DFT results

When 3R-MoS2 (P = 4 GPa) is calculated with optB88-vdW (remark: without LO-TO splitting), the top optical phonon is 456 cm-1. Measurements on MoS2 (P63/mmc) at ambient pressure find a highest zone-centre phonon of 470 cm⁻¹ (300 K, infrared reflectivity).

We ran SevenNet-0 (machine-learned potential) on YAlO3 (R-3, #148) (remark: without LO-TO splitting) and found that its top optical phonon is 655 cm-1.

When TiSnS4 (P-3m1, #164) (under biaxial strain of -2.4% in the (0001) plane) is calculated with PBE+D3(BJ) (remark: without LO-TO splitting), the top optical phonon is 390 cm-1.

When NaLa2FeO6 (R-3) is calculated with SevenNet-0 (machine-learned potential) (remark: without LO-TO splitting), the top optical phonon is 565 cm-1.

When rock-salt SnP (Fm-3m, #225) (+1.5% uniaxial strain parallel to [001]) is calculated with PBE+D3(BJ) (remark: without LO-TO splitting), the top optical phonon is 147 cm-1.

When 3C-SiC (F-43m, #216) (under biaxial strain of +1.5% in the (001) plane) is calculated with revPBE (remark: without LO-TO splitting), the top optical phonon is 748 cm-1. Experiment gives unstrained SiC (3C (zinc blende), F-43m) a highest zone-centre phonon of 797.5 cm⁻¹ (292 K, FTIR reflectance).

When ordered AlP0.4As0.6 (R3m, #160) is calculated with GFN1-xTB (tight binding) (remark: without LO-TO splitting), the top optical phonon is 428 cm-1.

When LaVO2S (P4/mmm, #123) is calculated with SevenNet-l3i5 (machine-learned potential) (remark: without LO-TO splitting), the top optical phonon is 433 cm-1.

We ran PBEsol on an isolated sheet of ZnGeCl6 (remark: without LO-TO splitting) and found that its top optical phonon is 345 cm-1.

When wurtzite InN (P63mc) is calculated with PET-MAD-S 1.6+D3(BJ) (machine-learned potential) (remark: without LO-TO splitting), the top optical phonon is 579 cm-1. Experimentally, InN (F-43m) has a highest zone-centre phonon of 457 cm⁻¹ (film, Raman scattering).

We ran PBEsol on ordered W0.5Mo0.5N (P3m1, #156) (+1.5% uniaxial strain parallel to [0001]) (remark: without LO-TO splitting) and found that its top optical phonon is 717 cm-1.

We ran PET-OMat-S (machine-learned potential) on Mg5Co9As7 (P-6) (remark: without LO-TO splitting) and found that its top optical phonon is 315 cm-1.